Calculated properties

Formula	Space group	System	Method	Remark	Volume [Å³/atom]	experimental value
Ge₂Si	P3m1, #156	-	DFT-LDA	-	21.0	-
Mg2CeCu9	P63/mmc	-	DFT-LDA	-	13.7	-
GaB₅N₃P₃	P3m1, #156	under 4.5 GPa pressure	GFN1-xTB (tight binding)	-	9.8	-
BaHfSi₃O₉	P-6c2, #188	-	r2SCAN meta-GGA	-	14.2	volume 14.20 Å³/atom (diffraction)
InB₂N₃	Cm, #8	-	PET-OMAD-S (machine-learned potential)	-	10.6	-
δ1-molybdenum mononitride	-	-	PET-OMAD-S (machine-learned potential)	-	9.9	MoN (P63mc): volume 10.01 Å³/atom (diffraction)
Zn₅SSe₂Te₂	Imm2, #44	-	DFT-LDA	-	23.3	-
CdZnSeS	Pmm2, #25	-	LDA+U	-	22.7	-
CuInAsCl	I2₁2₁2₁, #24	(100) biaxial strain, ε = -1%	DFT-LDA	-	23.3	-
MnP-type nickel monosilicide	-	(100) biaxial strain, ε = -0.5%	DFT-LDA	-	11.5	unstrained NiSi (Pnma): volume 12.10 Å³/atom (diffraction)
CoNi3Si8	Pm-3m	-0.75% biaxial strain in the (001) plane	GGA-PBEsol	-	12.7	-
AlIn₃NSb₃	R3m, #160	(0001) biaxial strain, ε = -1.2%	PET-MAD-S 1.6 (machine-learned potential)	-	27.0	-
SrZn4S5	R-3m	-	GGA-PBEsol	-	17.7	-
TiBiFe₂O₆	R3, #146	-	GGA-PBEsol	not the ground state	11.5	-
Sr₂BiNbO₆	Pmm2, #25	-	rVV10	-	17.1	-
In₄P₂AsSb	Cm, #8	-	GGA-PBE	-	29.6	-
In4NSb3	P-4m2	-	MACE-MPA-0 (machine-learned potential)	-	29.8	-
delta-AuSn	-	+2% [1-100] uniaxial strain	PET-OMAD-S (machine-learned potential)	-	22.6	unstrained AuSn (P63/mmc): volume 22.35 Å³/atom (diffraction)
Ga₂AsSb	P3m1, #156	-	PET-OMat-S+D3(BJ) (machine-learned potential)	-	25.9	-
Be₂CuH₆	C222, #21	-	GGA-PBEsol	-	7.7	-
cubic Ba₂BiTaO₆	Fm-3m, #225	-	GGA-PBE	-	16.3	-
orthorhombic tantalum(V) nitride	-	(001) biaxial strain, ε = -0.8%	PET-OMat-S (machine-learned potential)	-	12.9	unstrained Ta3N5 (Cmcm): volume 12.82 Å³/atom (diffraction)
magnesium tin nitride	R3m, #160	(11-20) biaxial strain, ε = +2%	DFT-LDA	-	14.4	-
cuprous aluminum tetrachloride	P2/m, #10	-2.4% [100] uniaxial strain	PBE+D4	-	20.3	unstrained CuAlCl4 (Pna21): volume 25.06 Å³/atom (293 K, diffraction)
AgAl	Pmmn, #59	(010) biaxial strain, ε = +2.4%	PET-MAD-S 1.6 (machine-learned potential)	-	16.7	unstrained AgAl (R-3m): volume 17.18 Å³/atom (diffraction)
Ba₃Si₆N₂O₁₂	P-3, #147	-2% [1-100] uniaxial strain	PET-MAD-S 1.6 (machine-learned potential)	-	13.7	-
LiFeO2	I41/amd	-	GGA-PBE	-	9.2	-
In4SeS3	P3m1	-	PET-OMat-S+D3(BJ) (machine-learned potential)	-	27.1	-
Sn₂Si₃O₁₀	C2, #5	-	GGA-PBE	doubtful: it relaxed to a cell whose proportions differ from the given one's by over 8%	26.6	-
PdAu₄	C2/m, #12	-	EAM (force field)	-	16.5	-
In3P2As	P3m1	-1% biaxial strain in the (0001) plane	SevenNet-0 (machine-learned potential)	-	27.0	-
Mg₂MoP₂F	P-6m2, #187	-	PET-MAD-S 1.6 (machine-learned potential)	-	17.1	-